{"compound": "tetragonal HfO₂", "method": "CHGNet 0.3.0 (machine-learned potential)", "V/N [A^3/atom]": 11.3, "observed": "HfO2 (P21/c): volume = 11.53 Å³/atom (diffraction)"}
{"compound": "Hf3ZrMo2N6", "space_group": "R3", "method": "SevenNet-0 (machine-learned potential)", "V/N [A^3/atom]": 11.3}
{"compound": "CaC₂-I", "method": "SevenNet-l3i5 (machine-learned potential)", "V/N [A^3/atom]": 16.2, "observed": "CaC2 (P-1): volume = 16.32 Å³/atom (diffraction)"}
{"compound": "alpha-Li₃N", "method": "DFT-PBEsol", "V/N [A^3/atom]": 10.8, "observed": "volume = 11.36 Å³/atom (diffraction)"}